compound	symmetry	case	functional	result	lab value
ZrReS2Te2	P-6m2	at 2 GPa	r2SCAN+D3(BJ)	lattice constant a 3.364 Å; lattice constant c 13.34 Å; calculated density 7.578 g/cc; mean nearest-neighbor separation 2.661 Å; shortest S nearest-neighbour distance 2.403 Å; distance from S to its farthest first-shell neighbor 2.403 Å	-
GaVO4	I-4m2	-	PBE	lattice constant a 3.677 Å; lattice constant c 10.05 Å; calculated density 4.515 g/cc; mean nearest-neighbor separation 1.892 Å	-
ScPb2TaO6	Pmm2	-	PBEsol	lattice constant a 4.032 Å; unit-cell edge length b 5.769 Å; lattice constant c 5.844 Å; calculated density 8.996 g/cc; mean nearest-neighbor separation 2.081 Å; shortest Pb nearest-neighbour distance 2.292 Å	-
ordered W0.5Mo0.5	P2/m, #10	under biaxial strain of +2% in the (001) plane	PBEsol	lattice constant a 2.778 Å; unit-cell edge length b 4.534 Å; lattice constant c 7.575 Å; calculated density 14.61 g/cc; mean nearest-neighbor separation 2.684 Å; shortest Mo nearest-neighbour distance 2.681 Å	-
TaNbCN	P-6, #174	-	PBE	lattice constant a 5.279 Å; lattice constant c 5.925 Å; calculated density 10.45 g/cc; mean nearest-neighbor separation 2.110 Å; shortest C nearest-neighbour distance 2.115 Å; distance from C to its farthest first-shell neighbor 2.176 Å	-
IrCu6Al	R-3m	-2% biaxial strain in the (0001) plane	r2SCAN	lattice constant a 4.010 Å; lattice constant c 20.54 Å; calculated density 10.45 g/cc; mean nearest-neighbor separation 2.452 Å; shortest Ir nearest-neighbour distance 2.499 Å; distance from Ir to its farthest first-shell neighbor 2.863 Å	-
orthorhombic ZnCl2	-	-	PBE+D3(BJ)	lattice constant a 6.405 Å; unit-cell edge length b 7.554 Å; lattice constant c 6.103 Å; calculated density 3.066 g/cc; mean nearest-neighbor separation 2.284 Å; closest interatomic contact involving zinc 2.284 Å	a = 6.443, b = 7.693, c = 6.125 Å (X-ray diffraction, on the paper's own axes), density = 2.98 g/cm³ (δ, calculated from lattice parameters)
CrPS4	C2/m, #12	-	rev-vdW-DF2	lattice constant a 10.89 Å; unit-cell edge length b 7.221 Å; lattice constant c 6.071 Å; calculated density 2.941 g/cc; mean nearest-neighbor separation 2.116 Å; β (conventional cell) 92.17 degrees	a = 10.857, b = 7.248, c = 6.142 Å (powder X-ray diffraction, on the paper's own axes); CrPS4 (C2): density = 2.88 g/cm³ (directly measured density)
ordered SrZr0.5Hf0.5O3	Fm-3m, #225	-	r2SCAN	lattice constant a 8.256 Å; calculated density 6.385 g/cc; mean nearest-neighbor separation 2.228 Å	-
TaNbO5	P21/m, #11	-2.4% [010] uniaxial strain	PBEsol	lattice constant a 3.908 Å; unit-cell edge length b 3.740 Å; lattice constant c 13.13 Å; calculated density 6.125 g/cc; mean nearest-neighbor separation 1.879 Å; shortest Ta nearest-neighbour distance 1.868 Å	-
MgAg2	Cmcm, #63	-	PBEsol	lattice constant a 8.803 Å; unit-cell edge length b 4.926 Å; lattice constant c 4.766 Å; calculated density 7.714 g/cc; mean nearest-neighbor separation 2.814 Å; shortest Mg nearest-neighbour distance 2.814 Å	-
4H-GaSe	-	-	PBE+D3(BJ)	lattice constant a 3.779 Å; lattice constant c 31.82 Å; calculated density 5.019 g/cc; mean nearest-neighbor separation 2.467 Å; shortest Ga nearest-neighbour distance 2.451 Å; distance from Ga to its farthest first-shell neighbor 2.483 Å	a = 3.755, c = 31.99 Å (4-layer polytype, crystal structure determination); GaSe (hexagonal, P63/mmc): density = 5.03 g/cm³
TmMn4Al8	I4/mmm, #139	-	PBE	lattice constant a 8.805 Å; lattice constant c 5.018 Å	-
Se2MoO9	Cmmm	-	PBEsol	lattice constant a 6.906 Å; unit-cell edge length b 12.34 Å; lattice constant c 3.689 Å; calculated density 4.204 g/cc; mean nearest-neighbor separation 1.817 Å; shortest Se nearest-neighbour distance 1.791 Å	-
RhCuAl4	I422	+1% uniaxial strain along [110]	PBE	lattice constant a 6.059 Å; lattice constant c 5.045 Å; calculated density 4.920 g/cc; mean nearest-neighbor separation 2.571 Å; shortest Rh nearest-neighbour distance 2.523 Å; distance from Rh to its farthest first-shell neighbor 2.603 Å	-
schafarzikite (FeSb2O4)	-	-	PBE+U	lattice constant a 8.793 Å; lattice constant c 6.045 Å	a = 8.616, c = 5.921 Å (powder)